Simulation summary

formula & symmetry & case & method & remark & result & experimental value \\
\hline
cubic strontium ferrate(IV) & - & +1.5% uniaxial strain along [001] & HISS & - & calculated VBM–CBM gap 0.00 eV & SrFeO3 (Pm-3m): band gap 0.0 eV (film, ellipsometry) \\
TiIn4N5 & I-4m2 & - & DFT (r2SCAN) & - & electronic DOS in a window of about ±0.2 eV centered on the Fermi energy 0.231 states/eV per atom & - \\
ScNbS4 & P2/c & - & vdW-DF2 & doubtful: it includes the strain energy of another functional's geometry & heat of formation -1.39 eV per atom & - \\
AlReSi & I4mm & - & WC & - & heat of formation -0.49 eV per atom & - \\
RuNbTa$_2$N$_4$ & Pmm2 & - & PET-OMat-S (machine-learned potential) & - & volume 10.8 Å³/atom & - \\
AuBaH$_3$ & R3m & - & SG4 & - & softest optical mode frequency at q = 0 (negative if unstable) 60.41 cm⁻¹; mean electronic dielectric constant ε$_∞$ 6.940; long-wavelength index of refraction (isotropic average) 2.634; birefringence Δn (n$_e$ − n$_o$) -0.227 & - \\
Sn$_3$Zr$_2$S$_{10}$ & P$\bar{3}$m1 & - & HSE06+D3(BJ) & - & single-crystal elastic constant C33 45.51 GPa; single-crystal elastic constant C44 14.23 GPa; Poisson's ratio (Hill) 0.228 & - \\
monoclinic arsenic triselenide & - & +0.75% biaxial strain in the (010) plane & rVV10 & - & calculated VBM–CBM gap 1.03 eV & unstrained As2Se3 (P21/c): band gap 1.8 eV \\
ReFe2In & Fm-3m & - & DFT-PBEsol & doubtful: a reported test of magnetic order or of stability may not show what is said of it & maximum local spin moment 1.124 μB & - \\
HgCd2Zn3Te6 & P3m1 & - & DFT-PBEsol & without LO-TO splitting & highest Γ-point phonon frequency 189 cm⁻¹ & - \\
ZrTaTi$_2$N$_4$ & I4/mmm & - & hybrid DFT (HSE06) & - & heat of formation -1.58 eV per atom & - \\
Zn$_5$V & Cmmm & - & hybrid DFT (HSE06) & - & heat of formation 0.00 eV per atom & - \\
Au$_2$BaSi$_2$ & I4/mmm & - & optPBE-vdW & - & heat of formation -0.45 eV per atom & - \\
K2Ag2ThS4 & C2/m & +1.6% uniaxial strain along [100], other dimensions held & DFT-PBEsol & without LO-TO splitting & highest Γ-point phonon frequency 279 cm⁻¹ & - \\
Zn$_3$BeTeS$_3$ & R3m & - & DFT (r2SCAN) & - & electron effective mass m* 0.27 mₑ & - \\
VWSe2Te2 & P3m1 & - & r²SCAN+rVV10 & - & softest optical mode frequency at q = 0 (negative if unstable) 22.52 cm⁻¹ & - \\
Na$_2$SeS & P6$_3$mc & - & SOGGA11-X & - & formation energy referenced to the P63/mmc phases of NaSe and NaS 13.03 meV/atom & - \\
La3ZrO & Pm-3m & - & AM05 & - & bulk elastic modulus 67 GPa & - \\
Al5BN6 & P31m & +3% uniaxial strain along [0001], other dimensions held & DFT-PBEsol & - & strain-induced change in total energy 10.36 meV/atom; uniaxial stress (tension positive) 11.65 GPa & - \\
CoV & Pm$\bar{3}$m & - & DFT-PBEsol & - & heat of formation -0.08 eV per atom & - \\
ZrAl2 & P6/mmm & -4.5% uniaxial strain along [1-100] & DFT (r2SCAN) & - & volume 17.6 Å³/atom & - \\
Sn$_3$CoRe$_2$ & Cmmm & - & PBEsol+SOC & - & electronic DOS in a window of about ±0.2 eV centered on the Fermi energy 0.841 states/eV per atom & - \\
monoclinic ZrTiP2O & C2/m, monoclinic & - & DFT (r2SCAN) & - & softest optical mode frequency at q = 0 (negative if unstable) 97.19 cm⁻¹ & - \\
cadmium oxide & Fm$\bar{3}$m & -2.4% uniaxial strain along [001] & AM05 & - & softest optical mode frequency at q = 0 (negative if unstable) 224.2 cm⁻¹ & - \\